First-principles data

Q: What does HSE give for a neutral Sr vacancy in SrI4 in P-1 (30-atom cell)?
A: The calculated largest energy gap near the Fermi level is 1.853 eV and the calculated energy gap between occupied and unoccupied states is 0.211 eV.

Task: estimate the r²SCAN+rVV10 result for $\mathrm{Ta_{Si}}$ (site 3 of 4) in trigonal HfSi$_{2}$C$_{3}$ in P3m1, #156 (1/16 substitution).
Answer: calculated largest energy gap near the Fermi level 1.283 eV and calculated energy gap between occupied and unoccupied states 0.000 eV

Q: What does HSE give for $\mathrm{Sb_{S}}$ (site 1 of 3) in orthorhombic Ba$_{2}$HgS$_{3}$ in Pnma, #62 (1/24 substitution)?
A: The calculated largest energy gap near the Fermi level is 1.036 eV, the calculated energy gap between occupied and unoccupied states is 1.036 eV, the total spin magnetic moment of the cell is 1 μB and the largest on-site spin moment is 0.375 μB.

Q: What does GGA-PBEsol give for orthorhombic Cs$_{2}$AgCl$_{3}$ in Pnma, #62?
A: The calculated largest energy gap near the Fermi level is 2.991 eV and the calculated energy gap between occupied and unoccupied states is 2.991 eV.

Q: What does DFT-LDA give for neutral $\mathrm{Se_{Te}}$ (site 2 of 3) in triclinic K$_{2}$Sb$_{2}$SeTe$_{3}$ in P1, #1 (supercell size: 32 atoms)?
A: The calculated largest energy gap near the Fermi level is 0.674 eV and the calculated energy gap between occupied and unoccupied states is 0.674 eV.

Task: estimate the HSE result for triclinic AlBAs$_{2}$ in P1, #1.
Answer: calculated largest energy gap near the Fermi level 1.315 eV and calculated energy gap between occupied and unoccupied states 1.315 eV

Q: What does HLE16 give for Fe substituting for Si in akimotoite (MgSiO3) in R-3 (12.5% Fe)?
A: The calculated largest energy gap near the Fermi level is 3.186 eV and the calculated energy gap between occupied and unoccupied states is 0.000 eV.
As measured, undoped MgSiO3 (enstatite, Pbca) has a band gap of 8.8 eV (300 K, normal-incidence specular reflectance).

Q: What does DD-r²SCANH give for monoclinic V$_{2}$CdCl$_{6}$ in C2/m, #12 (remark: not the ground state)?
A: The calculated largest energy gap near the Fermi level is 4.601 eV, the calculated energy gap between occupied and unoccupied states is 4.601 eV and the largest on-site spin moment is 2.695 μB.

Task: estimate the r²SCAN result for neutral $\mathrm{In_{P}}$ (site 5 of 5) in trigonal In$_{2}$Al$_{6}$P$_{5}$As$_{3}$ in P3m1, #156 (supercell size: 48 atoms) (remark: doubtful: the moment doesn't fit the electron count, so bands are partly filled on this k-mesh).
Answer: calculated largest energy gap near the Fermi level 0.650 eV and calculated energy gap between occupied and unoccupied states 0.000 eV

Task: estimate the HSE result for orthorhombic YScO$_{3}$ in Pnma, #62.
Answer: calculated largest energy gap near the Fermi level 6.370 eV and calculated energy gap between occupied and unoccupied states 6.370 eV
Measurements on YScO3 (phase not stated) find a band gap of 5.8 eV (film, co-sputtered on Ge).

Q: What does HSE give for $\mathrm{Si_{Al}}$ in monoclinic GaAlS$_{2}$Se in Cm, #8 (1/6 substitution)?
A: The calculated largest energy gap near the Fermi level is 1.999 eV and the calculated energy gap between occupied and unoccupied states is 0.000 eV.

Task: estimate the r²SCAN result for $\mathrm{Cu_{Sb}}$ (next to 3 Se and 3 Te) in rhombohedral Sb$_{2}$Se$_{2}$Te in R3m, #160 (1/14 substitution).
Answer: calculated largest energy gap near the Fermi level 0.457 eV and calculated energy gap between occupied and unoccupied states 0.000 eV

Q: What does HSE give for $\mathrm{N_{O}}$ (site 3 of 4) in monoclinic Mg$_{6}$CdZnO$_{8}$ in C2/m, #12 (x_N = 12.5%) (remark: doubtful: the cell isn't fully relaxed)?
A: The calculated largest energy gap near the Fermi level is 2.608 eV, the calculated energy gap between occupied and unoccupied states is 0.000 eV, the total spin magnetic moment of the cell is 0.500 μB and the largest on-site spin moment is 0.311 μB.

Q: What does GGA-PBEsol give for $\mathrm{Br_{O}}$ (site 1 of 2) in trigonal Mg$_{2}$SiO$_{4}$ in P$\bar{3}$m1, #164 (1/24 substitution) (remark: doubtful: the cell isn't fully relaxed)?
A: The calculated largest energy gap near the Fermi level is 4.210 eV and the calculated energy gap between occupied and unoccupied states is 0.000 eV.
In the lab, undoped Mg2SiO4 (forsterite, Pnma) shows a band gap of 8.7 eV (300 K, normal-incidence specular reflectance).

Q: What does HSE give for Ge substituting for Sb (next to 4 Ga) in InGa3Sb4 in Pmm2 (1 in 16)?
A: The calculated largest energy gap near the Fermi level is 0.491 eV and the calculated energy gap between occupied and unoccupied states is 0.000 eV.
As measured, undoped Ga0.75In0.25Sb (alloy, F-43m) has a band gap of 0.5 eV (polycrystal, 300 K, electrical and optical).

Task: estimate the SOGGA result for a neutral N vacancy in SnN2 in Pa-3 (24-atom cell) (remark: doubtful).
Answer: calculated largest energy gap near the Fermi level 0.455 eV

Q: What does revPBE0 give for Cs substituting for K in KNaC2 in Pnma (1 in 8)?
A: The calculated largest energy gap near the Fermi level is 6.131 eV and the calculated energy gap between occupied and unoccupied states is 6.131 eV.

Task: estimate the vdW-DF3-opt1 result for monoclinic AsOF in P2$_{1}$/c, #14.
Answer: calculated largest energy gap near the Fermi level 3.686 eV and calculated energy gap between occupied and unoccupied states 3.686 eV

Task: estimate the HSE result for $\mathrm{Sn_{Sb}}$ in a sheet of Bi$_{2}$Sb$_{2}$Ga$_{2}$Te$_{9}$ (1/4 substitution).
Answer: calculated largest energy gap near the Fermi level 0.819 eV and calculated energy gap between occupied and unoccupied states 0.000 eV

Task: estimate the HSE result for Te substituting for In in YInO3 in P63cm (1 in 6) (remark: doubtful: a missing or small moment may come from starting with too little spin, or none).
Answer: calculated largest energy gap near the Fermi level 1.420 eV, calculated energy gap between occupied and unoccupied states 0.000 eV, total spin magnetic moment of the cell 0.000 μB and largest on-site spin moment 0.000 μB
When undoped YInO3 (P63cm) is measured, the band gap is 3.8 eV (powder, diffuse reflectance edge).

Task: estimate the r²SCAN+rVV10 result for $\mathrm{Hf_{Y}}$ in orthorhombic YVO$_{4}$ in Cmcm, #63 (1/6 substitution).
Answer: calculated largest energy gap near the Fermi level 3.435 eV and calculated energy gap between occupied and unoccupied states 0.000 eV
Measurements on undoped YVO4 (zircon, I41/amd) find a band gap of 3.8 eV (single crystal, optical absorption and reflectance).

Task: estimate the HISS result for neutral $\mathrm{V_{Te}}$ (site 3 of 4) in a sheet of ReTe$_{2}$ (supercell size: 36 atoms).
Answer: calculated largest energy gap near the Fermi level 1.225 eV and calculated energy gap between occupied and unoccupied states 1.225 eV

Task: estimate the CAM-B3LYP result for neutral $\mathrm{V_{P}}$ (next to 4 Al) in hexagonal GaAl$_{2}$P$_{3}$ in P6$_{3}$mc, #186 (supercell size: 36 atoms).
Answer: calculated largest energy gap near the Fermi level 1.566 eV, calculated energy gap between occupied and unoccupied states 0.000 eV, total spin magnetic moment of the cell 1 μB and largest on-site spin moment 0.090 μB

Task: estimate the DD-PBE0 result for Sb substituting for S (next to 1 Bi and 2 In) in Bi2InS4I in C2/m (1 in 24).
Answer: calculated largest energy gap near the Fermi level 0.710 eV, calculated energy gap between occupied and unoccupied states 0.626 eV, total spin magnetic moment of the cell 1 μB and largest on-site spin moment 0.200 μB

Q: What does HSE give for Cr substituting for Cu in stannite Cu2ZnGeS4 in I-42m (1 in 10) (remark: doubtful)?
A: The calculated largest energy gap near the Fermi level is 0.924 eV.
As measured, undoped Cu2ZnGeS4 (stannite, I-42m) has a band gap of 2.25 eV (300 K, direct).

Q: What does rVV10 give for neutral $\mathrm{V_{S}}$ (site 4 of 4) in monoclinic Zr$_{2}$TiS$_{4}$Se$_{2}$ in Cm, #8 (supercell size: 36 atoms) (remark: doubtful: it relaxed to a cell whose proportions differ from the given one's by over 8%)?
A: The calculated largest energy gap near the Fermi level is 0.524 eV and the calculated energy gap between occupied and unoccupied states is 0.000 eV.

Task: estimate the DD-r²SCANH result for neutral $\mathrm{Cd_{Zn}}$ in tetragonal MgCdZn$_{2}$O$_{4}$ in P$\bar{4}$2m, #111 (supercell size: 32 atoms).
Answer: calculated largest energy gap near the Fermi level 3.210 eV and calculated energy gap between occupied and unoccupied states 3.210 eV

Q: What does M06-SX give for neutral $\mathrm{V_{Te}}$ (site 3 of 4) in orthorhombic MgHg$_{4}$SeTe$_{4}$ in Imm2, #44 (supercell size: 30 atoms)?
A: The calculated largest energy gap near the Fermi level is 1.174 eV and the calculated energy gap between occupied and unoccupied states is 1.174 eV.

Q: What does HSE give for W substituting for Mo (site 2 of 2) in Y3MoO6 in R-3 (1 in 4)?
A: The calculated largest energy gap near the Fermi level is 2.541 eV, the calculated energy gap between occupied and unoccupied states is 2.541 eV and the largest on-site spin moment is 2.008 μB.

Q: What does AM05 give for $\mathrm{Li_{Cu}}$ in 3R-ScCuO$_{2}$ (1/7 substitution)?
A: The calculated largest energy gap near the Fermi level is 2.449 eV and the calculated energy gap between occupied and unoccupied states is 2.449 eV.
When undoped ScCuO2 (3-layer polytype, R-3m) is measured, the optical gap is 3.88 eV (powder, UV-vis absorption spectra).

Task: estimate the B1WC result for scheelite-type CaMoO$_{4}$ in I4$_{1}$/a, #88.
Answer: calculated largest energy gap near the Fermi level 4.980 eV and calculated energy gap between occupied and unoccupied states 4.980 eV
In the lab, it shows a band gap of 4.5 eV (tetragonal scheelite, single crystal, optical absorption).

Q: What does r²SCAN give for Al substituting for Zn in SrZn2P2 in P-3m1 (1 in 12)?
A: The calculated largest energy gap near the Fermi level is 0.971 eV and the calculated energy gap between occupied and unoccupied states is 0.000 eV.
In experiments on SrZn2P2 (P-3m1), the optical gap is 1.7 eV (an indirect gap, at an unstated temperature, from a diffuse-reflectance Tauc plot, on a powder).